compound & symmetry & case & functional & remark & result & lab value \\
\hline
Nb$_{2}$Pd & I4/mcm & - & r2SCAN+D3(BJ)-ATM & - & V/N 17.3 Å³ per atom & - \\
Cu$_{2}$SiS$_{2}$Te & Imm2 & - & LDA & - & V/N 19.1 Å³ per atom & - \\
In2TaNbO8 & P2 & +0.75% biaxial strain in the (010) plane & PET-OMAD-S (machine-learned potential) & - & V/N 12.2 Å³ per atom & - \\
In$_{3}$Se$_{2}$S$_{2}$ & C2/m & - & HSE06 & - & K$_{0}$ 47 GPa & - \\
Mg$_{2}$CdZnS$_{4}$ & Cm & - & r2SCAN & - & average S-site bond length (4 nearest neighbors) 2.448 angstrom & - \\
Sr4Sb2O & I4mm & on the lattice of Sr4Bi2O & HSE06 & - & theoretical direct band gap 1.734 eV & - \\
Sc$_{6}$WO$_{12}$ & R$\bar{3}$ & - & SevenNet-0 (machine-learned potential) & - & wavenumber of the lowest-lying optical phonon at the Brillouin zone centre (negative if imaginary) 134.0 cm⁻¹ & - \\
Mg5S4Te & I-4m2 & +1% biaxial strain in the (001) plane & LDA & - & V/N 24.4 Å³ per atom & - \\
K$_{2}$YBiS$_{4}$ & P2/m & - & HSE06 & - & formation energy per atom -1.45 eV/atom & - \\
AgGa2SbTe2 & I-4m2 & - & r2SCAN & - & V/N 30.2 Å³ per atom & - \\
Ti4S5 & I4/m & - & TM & - & N(E) within ~0.2 eV of E$_{F}$ 0.684 states/eV per atom & - \\
IrPS & Pmn2$_{1}$ & - & r2SCAN & - & formation energy per atom -0.84 eV/atom & - \\
Co$_{4}$S$_{3}$OCl$_{4}$ & P3m1 & - & rVV10 & doubtful & m$_{h}$* (harmonic average over directions) 2.640 mₑ & - \\
MoGaSb & I4mm & - & r2SCAN & - & V/N 17.2 Å³ per atom & - \\
YZr$_{2}$N$_{3}$ & I4/mmm & -1% biaxial strain in the (001) plane & HSE06 & - & wavenumber of the lowest-lying optical phonon at the Brillouin zone centre (negative if imaginary) 179.9 cm⁻¹ & - \\
Cs$_{3}$Au$_{2}$I & Immm & -3% uniaxial strain along [001], other dimensions held & PBEsol & - & total energy per atom referenced to zero strain 2.255 meV/atom; uniaxial normal stress (compression negative) -0.505 GPa & - \\
half-Heusler MnCoTe & - & - & PBEsol & - & N(E) within ~0.2 eV of E$_{F}$ 0.415 states/eV per atom; mean Fermi velocity ⟨v$_{F}$⟩ 4.648 10⁵ m/s; DOS spin polarization near E$_{F}$ 100 %; maximum local spin moment 3.448 μB & - \\
La$_{2}$AsTe & P4/mmm & - & HISS & - & Debye temperature (elastic) 259.9 K & - \\
Sc$_{3}$CoIn$_{2}$ & P4/mmm & +1.2% biaxial strain in the (110) plane & PET-OMat-S (machine-learned potential) & - & wavenumber of the lowest-lying optical phonon at the Brillouin zone centre (negative if imaginary) 69.15 cm⁻¹ & - \\
fluorite-type SiO2 & Fm-3m & - & DD-PBE0 & - & theoretical direct band gap 4.120 eV & SiO2 (P42/mnm): optical gap 8.75 eV (single crystal, 290 K, optical absorption threshold) \\
YSc$_{2}$InN & P4/mmm & - & PBEsol & without LO-TO splitting & top zone-centre optical mode 482 cm⁻¹ & - \\
Sr$_{2}$Bi$_{2}$O$_{7}$ & Imma & - & r2SCAN & - & V/N 15.2 Å³ per atom & - \\
Ti$_{2}$NiPd$_{5}$ & I4/mmm & - & r2SCAN+rVV10 & - & formation energy per atom -0.60 eV/atom & - \\
Ca$_{4}$SeTe$_{3}$ & Cmmm & +3% uniaxial strain along [010] & r2SCAN & - & wavenumber of the lowest-lying optical phonon at the Brillouin zone centre (negative if imaginary) 63.29 cm⁻¹; ε$_{∞}$ (isotropic average) 5.667; long-wavelength refractive index n$_{∞}$ averaged over polarisation directions 2.381 & - \\
GeSi5C6 & R3 & - & PBEsol & - & V/N 10.6 Å³ per atom & - \\
LaAl$_{3}$ & Pm$\bar{3}$m & - & MS2 & doubtful: it includes the strain energy of another functional's geometry & formation energy per atom -0.33 eV/atom & LaAl3 (P63/mmc): formation enthalpy -176 kJ/mol (powder, direct calorimetry) \\
Ta$_{3}$Nb$_{5}$Pt$_{2}$ & Amm2 & - & r2SCAN & - & average bond length from Ta to its 14 closest atoms 3.028 angstrom & - \\
NaCu2PSe4 & I-42m & - & r2SCAN & - & m$_{h}$* (harmonic average over directions) 0.764 mₑ & - \\
LiLuC$_{2}$O$_{6}$ & R$\bar{3}$ & - & rMS-RPBEl & - & V/N 11.2 Å³ per atom & - \\
Cs$_{2}$Hg$_{3}$Hf$_{2}$S$_{8}$ & P$\bar{1}$ & - & HSE06 & - & V/N 31.3 Å³ per atom & - \\
Sn$_{4}$SeS$_{5}$ & Pm & - & r2SCAN+D3(BJ) & - & formation energy per atom -0.50 eV/atom & - \\
NbNi$_{3}$Si$_{4}$ & R3 & - & MACE-MPA-0 (machine-learned potential) & - & V/N 12.7 Å³ per atom & - \\